DFT results

At the PET-OMat-S (machine-learned potential) level, cubic Nb2CrMn (Fm-3m) shows a polycrystalline longitudinal elastic wave velocity vl of 6.001 km s⁻¹, a transverse acoustic velocity vT in polycrystalline form of 2.960 km s⁻¹ and an elastic Debye temperature θD of 403.8 K.
According to DFT (PBEsol), monoclinic Mn3FeCoPd2Ni (C2/m) has a polycrystalline longitudinal elastic wave velocity vl of 5.194 km s⁻¹, a transverse acoustic velocity vT in polycrystalline form of 2.424 km s⁻¹ and an elastic Debye temperature θD of 346.0 K.
At the PET-MAD-S 1.6 (machine-learned potential) level, BeCd3Te4 (P-43m) shows a polycrystalline longitudinal elastic wave velocity vl of 3.417 km s⁻¹, a transverse acoustic velocity vT in polycrystalline form of 1.768 km s⁻¹ and an elastic Debye temperature θD of 186.6 K.
At the hybrid DFT (HSE06) level, SrY2O4 (Fd-3m) shows a polycrystalline longitudinal elastic wave velocity vl of 6.105 km s⁻¹, a transverse acoustic velocity vT in polycrystalline form of 3.050 km s⁻¹ and an elastic Debye temperature θD of 399.2 K. Experimentally, SrY2O4 (Pnma) has a longitudinal speed of sound of 6.175 km/s (polycrystal, 99% dense, ultrasonic pulse-echo), a transverse speed of sound of 3.479 km/s (polycrystal, 99% dense, ultrasonic pulse-echo) and a Debye temperature of 471 K (polycrystal, 99% dense, from elastic constants, from ultrasonic speeds of sound).
According to DFT (r2SCAN), tetragonal BaEu3H4Cl4 (I4mm) has a polycrystalline longitudinal elastic wave velocity vl of 3.805 km s⁻¹, a transverse acoustic velocity vT in polycrystalline form of 2.187 km s⁻¹ and an elastic Debye temperature θD of 267.0 K.
At the DFT (PBEsol) level, rhombohedral CoPt2Cu (R-3m) shows a polycrystalline longitudinal elastic wave velocity vl of 4.823 km s⁻¹, a transverse acoustic velocity vT in polycrystalline form of 2.504 km s⁻¹ and an elastic Debye temperature θD of 352.6 K.
According to WC, cubic NaSr2O6I (Fm-3m) has a polycrystalline longitudinal elastic wave velocity vl of 5.807 km s⁻¹, a transverse acoustic velocity vT in polycrystalline form of 3.417 km s⁻¹ and an elastic Debye temperature θD of 473.2 K.
At the DFT (PBEsol) level, monoclinic Ag2Cu2TeO6 (C2/m) (remark: not the ground state) shows a polycrystalline longitudinal elastic wave velocity vl of 3.680 km s⁻¹, a transverse acoustic velocity vT in polycrystalline form of 1.922 km s⁻¹ and an elastic Debye temperature θD of 267.1 K.
According to DFT (PBEsol), orthorhombic LaPtSiGe (Amm2) has a polycrystalline longitudinal elastic wave velocity vl of 4.614 km s⁻¹, a transverse acoustic velocity vT in polycrystalline form of 2.484 km s⁻¹ and an elastic Debye temperature θD of 304.6 K.
According to DFT (PBEsol), Pd5PtB4 (C2) has a polycrystalline longitudinal elastic wave velocity vl of 5.148 km s⁻¹, a transverse acoustic velocity vT in polycrystalline form of 2.446 km s⁻¹ and an elastic Debye temperature θD of 359.6 K.
At the DFT (PBEsol) level, monoclinic GaAl3As2SbP (Pm) shows a polycrystalline longitudinal elastic wave velocity vl of 5.493 km s⁻¹, a transverse acoustic velocity vT in polycrystalline form of 3.105 km s⁻¹ and an elastic Debye temperature θD of 358.3 K.
At the DFT (PBEsol) level, orthorhombic Sc4Cu4Al4In3Sn (Immm) shows a polycrystalline longitudinal elastic wave velocity vl of 5.281 km s⁻¹, a transverse acoustic velocity vT in polycrystalline form of 3.063 km s⁻¹ and an elastic Debye temperature θD of 390.4 K.
According to DFT (PBEsol), SrInGaO4 (Imma) has a polycrystalline longitudinal elastic wave velocity vl of 5.458 km s⁻¹, a transverse acoustic velocity vT in polycrystalline form of 2.302 km s⁻¹ and an elastic Debye temperature θD of 323.6 K.
At the DFT (PBEsol) level, VFePt2 (Pmmn) (remark: doubtful) shows a polycrystalline longitudinal elastic wave velocity vl of 5.109 km s⁻¹, a transverse acoustic velocity vT in polycrystalline form of 2.797 km s⁻¹ and an elastic Debye temperature θD of 390.5 K.
According to DFT (r2SCAN), Ni3PdAu2Zn2 (Fmmm) has a polycrystalline longitudinal elastic wave velocity vl of 4.508 km s⁻¹, a transverse acoustic velocity vT in polycrystalline form of 2.205 km s⁻¹ and an elastic Debye temperature θD of 309.8 K.
According to DFT (PBEsol), orthorhombic Sc3Ir2Co (Cmmm) has a polycrystalline longitudinal elastic wave velocity vl of 5.092 km s⁻¹, a transverse acoustic velocity vT in polycrystalline form of 2.735 km s⁻¹ and an elastic Debye temperature θD of 362.9 K.
According to PET-OMat-S (machine-learned potential), monoclinic Al3Ga5P2Sb6 (Pm) has a polycrystalline longitudinal elastic wave velocity vl of 4.459 km s⁻¹, a transverse acoustic velocity vT in polycrystalline form of 2.561 km s⁻¹ and an elastic Debye temperature θD of 279.9 K.
According to DFT (PBEsol), BaSrPd2Pb6 (Amm2) has a polycrystalline longitudinal elastic wave velocity vl of 2.700 km s⁻¹, a transverse acoustic velocity vT in polycrystalline form of 1.132 km s⁻¹ and an elastic Debye temperature θD of 124.3 K.
According to DFT (r2SCAN), orthorhombic ScCo2Zn (Cmcm) (remark: doubtful: it relaxed to a cell whose proportions differ from the given one's by over 8%) has a polycrystalline longitudinal elastic wave velocity vl of 4.578 km s⁻¹, a transverse acoustic velocity vT in polycrystalline form of 1.988 km s⁻¹ and an elastic Debye temperature θD of 278.6 K.
According to PET-MAD-S 1.6 (machine-learned potential), orthorhombic InGa3As2Sb2 (Fmm2) has a polycrystalline longitudinal elastic wave velocity vl of 4.159 km s⁻¹, a transverse acoustic velocity vT in polycrystalline form of 2.389 km s⁻¹ and an elastic Debye temperature θD of 262.8 K.
At the PET-OMAD-S (machine-learned potential) level, cubic MgYPdAu (F-43m) shows a polycrystalline longitudinal elastic wave velocity vl of 3.640 km s⁻¹, a transverse acoustic velocity vT in polycrystalline form of 1.513 km s⁻¹ and an elastic Debye temperature θD of 190.3 K.
According to DFT (PBEsol), monoclinic Be2Si2AsP3 (C2) has a polycrystalline longitudinal elastic wave velocity vl of 7.890 km s⁻¹, a transverse acoustic velocity vT in polycrystalline form of 4.764 km s⁻¹ and an elastic Debye temperature θD of 608.4 K.
According to DFT (PBEsol), orthorhombic CaTi2InGa3 (Fmm2) has a polycrystalline longitudinal elastic wave velocity vl of 5.054 km s⁻¹, a transverse acoustic velocity vT in polycrystalline form of 2.891 km s⁻¹ and an elastic Debye temperature θD of 362.7 K.
According to PET-OMat-S (machine-learned potential), InAl4AsSbP3 (Cm) has a polycrystalline longitudinal elastic wave velocity vl of 5.709 km s⁻¹, a transverse acoustic velocity vT in polycrystalline form of 3.236 km s⁻¹ and an elastic Debye temperature θD of 371.0 K.